Simulation summary

| crystal | symmetry | system | functional | remark | result | experimental value |
|---|---|---|---|---|---|---|
| SrZn5 | F-43m | - | PET-OMat-S (machine-learned potential) | doubtful: the cell is unstable against strain in DFT | second-order elastic constant C11 16.23 GPa; second-order elastic constant C12 52.46 GPa; second-order elastic constant C44 -9.02 GPa | - |
| WRu | P4/nmm, no. 129 | - | PBEsol | - | density of states within about 0.2 eV of the Fermi energy 1.120 states/eV per atom; mean Fermi speed 4.097 10⁵ m/s | - |
| FeCo₃Au₃ | Cm, no. 8 | uniaxially strained by +3% along [100] | HSE06 | doubtful: the cells may be in different spin or electronic states, so their differences needn't come from the stated change | density of states within about 0.2 eV of the Fermi energy 0.276 states/eV per atom; near-E_F spin polarization -26.44 %; max. atomic spin moment m_s 3.389 μ_B | - |
| AgCu2Cl4 | P-42m | at 4 GPa | r2SCAN | doubtful: the average over energy may be far from the value at the Fermi level itself, and can even change the other way | density of states within about 0.2 eV of the Fermi energy 0.979 states/eV per atom | - |
| Na₂AlGaS₄ | C2, no. 5 | - | PBEsol | - | electron effective mass m* 0.35 m0 | - |
| Ge₂SeTe | Pmn2₁, no. 31 | - | rev-vdW-DF2 | - | E_f -0.1 eV/atom | - |
| La₂NiZnO₆ | R3̄, no. 148 | - | LDA | - | electron effective mass m* 1.61 m0 | - |
| PdCoO₂ delafossite | - | uniaxially strained by +1% along [0001] | PBEsol+U | - | average volume per atom 10 Å^3/atom | - |
| Ge₅S₃Te₂ | Immm, no. 71 | - | HISS | - | calculated energy band gap 0.3 eV | - |
| C₂H₃N | P2₁/c, no. 14 | at 1.5 gigapascals | r2SCAN+D3(BJ) | without LO-TO splitting | highest Γ-point phonon frequency 3139 cm-1 | C2H3N (P21/c) at ambient pressure: highest zone-centre phonon = 3000 cm⁻¹ (81 K, infrared transmission) |
| Sr₃V₂O₈ | R3̄m, no. 166 | - | HSE06 | - | a-axis length 5.643 Å; cell length c 20.06 Å; density ρ 4.438 g/cc; average nearest-neighbor distance ⟨d_NN⟩ 1.878 Å; min. Sr–1NN distance 2.418 Å; maximum first-shell bond length around strontium 2.888 Å | a = 5.62, c = 20.113 Å (powder, 295 K, X-ray diffraction) |
| CoNi₂Al | P4/mmm, no. 123 | with the lattice vectors of CoNi₂Ga | HSE06 | - | calculated energy band gap 0.0 eV | - |
| Cu₂TeS | Cmc2₁, no. 36 | - | HSE06 | - | calculated energy band gap 0.0 eV | - |
| CrFeIr₂ | Pmmm, no. 47 | under biaxial strain of +3% in the (001) plane | HISS | doubtful: the run may have ended in a false, metastable or unconverged electronic or spin state | net magnetization 1.1 μB/atom | - |
| ZrGeO₄ | R3̄m, no. 166 | - | PBEsol | - | bulk modulus B 217 GPa | ZrGeO4 (I41/a): bulk modulus = 238 GPa (high-pressure angle-dispersive powder X-ray diffraction) |
| Ti₃V₂N₄ | C2/m, no. 12 | at 4 gigapascals | r2SCAN | - | density of states within about 0.2 eV of the Fermi energy 0.266 states/eV per atom; shear modulus (VRH average) 168.9 GPa; VRH Young's modulus 420.6 GPa; Poisson's ratio (Voigt–Reuss–Hill average) 0.245; polycrystalline longitudinal elastic wave velocity v_l 9.398 km s⁻¹; transverse acoustic velocity v_T in polycrystalline form 5.460 km s⁻¹ | - |
| Cs₂NiRhS₄ | P2/c, no. 13 | uniaxially strained by -1% along [010] | HSE06 | - | average volume per atom 22 Å^3/atom | - |
| Hg5S3Se2 | Cm | +2.4% uniaxial strain along [010] | Stillinger-Weber (force field) | - | average volume per atom 26 Å^3/atom | - |
| C4Cl3CoO4Si | R3 | - | rVV10 | - | average volume per atom 19 Å^3/atom | - |
| ScAgV₂O₇ | C2, no. 5 | -2.4% strain along the [100] axis, no transverse cell relaxation | r2SCAN | - | energy relative to the unstrained structure 4.255 meV atom⁻¹; stress along the uniaxial loading direction (positive for tension) -3.671 GPa | - |
| Cs₅LiSbAs | R3m, no. 160 | - | HSE06 | - | calculated lowest direct band-gap energy E_dir 1.668 eV; harmonic mean of the directional hole effective masses 1.083 m0 | - |
| Hf6Co4Cu5Au | Amm2 | at 8 GPa | r2SCAN+SOC | - | density of states within about 0.4 eV of the Fermi energy 0.661 states/eV per atom | - |
| Mg₂Pb₂S₂TeSe | Pm, no. 6 | - | HSE06 | - | E_f -0.9 eV/atom | - |
| BaCdTiSe₄ | P2₁/m, no. 11 | under biaxial strain of +1% in the (100) plane | PBEsol | - | harmonic mean of the directional hole effective masses 0.924 m0; energy relative to the unstrained structure 0.617 meV atom⁻¹; direction-averaged in-plane stress σ_ip (positive for tension) 0.375 GPa | - |